DFT results

Compound	Symmetry	System	Theory	Average volume per atom [Å³/atom]	observed
D022 TaAl3	I4/mmm	-	EAM (force field)	16.8	volume 15.75 Å³/atom (293 K, diffraction)
ordered Cd0.8Zn0.2Te	Imm2	-	Stillinger-Weber (force field)	32.8	-
cubic AlN	F-43m	-	SCAN	10.4	AlN (P63mc): volume 10.43 Å³/atom (diffraction)
ordered Sn0.4Ge0.2Si0.4	R3m	-	SevenNet-0 (machine-learned potential)	26.9	-
CuCo4AlSe8	F-43m	-	DFT-PBE	18.6	-
Cu6Sn5	C2/c	+1% biaxial strain in the (001) plane	DFT-PBEsol	17.6	unstrained Cu6Sn5 (C2/c): volume 17.78 Å³/atom (diffraction)
ordered Ge0.5Si0.5O2	P21/c	uniaxially strained by -1% along [001]	rigid-ion Morse (force field)	8.8	-
21R-SiC	-	+0.8% equibiaxial strain in (0001)	DFT-PBE	10.6	unstrained SiC (P3m1): volume 10.34 Å³/atom (diffraction)
TiMo	Pm-3m	-	DFT-PBEsol	15.3	-
InTe	P63/mmc	-	PBE+D3(BJ)	35.2	InTe (Fm-3m): volume 29.22 Å³/atom (diffraction)
HfMoSi2	Pmm2	-	DFT-PBEsol	15.8	-
ordered ZnS0.8Se0.2	I-4m2	-2.4% equibiaxial strain in (001)	PET-OMat-S (machine-learned potential)	20.4	-
SrIn2As2	P63/mmc	-3.6% uniaxial strain along [11-20]	DFT (LDA)	26.8	-
ZnS	P63mc	started as P63mc (form 1)	WC	19.1	ZnS (10-layer polytype, P63mc): volume 19.76 Å³/atom (diffraction)
YNbN2S	P-6m2	+0.5% uniaxial strain along [0001]	MACE-MPA-0 (machine-learned potential)	15.3	-
AgCuAu2Sn2	Immm	uniaxially strained by -1.5% along [001]	DFT-PBE	19.9	-
NbW6	Fmmm	-1% uniaxial strain along [100]	PET-MAD-S 1.6 (machine-learned potential)	16.2	-
WAlN2	P63/mmc	-	PET-MAD-S 1.6 (machine-learned potential)	9.3	-
PbFeO3	Pm-3m	-	SevenNet-0 (machine-learned potential)	12.3	-
SiGe	P-3m1	-	DFT-PBEsol	21.4	-
Ga2AlBN4	Pm	-	rSCAN	9.8	-
wurtzite InP	-	-	GFN1-xTB (tight binding)	26.7	InP (F-43m): volume 25.41 Å³/atom (diffraction)
HfCoGe2Si2	R3m	-3% equibiaxial strain in (11-20)	PET-MAD-S 1.6 (machine-learned potential)	15.5	-
Ni	-	-	DFT-PBE	10.9	volume 10.94 Å³/atom (293 K, diffraction)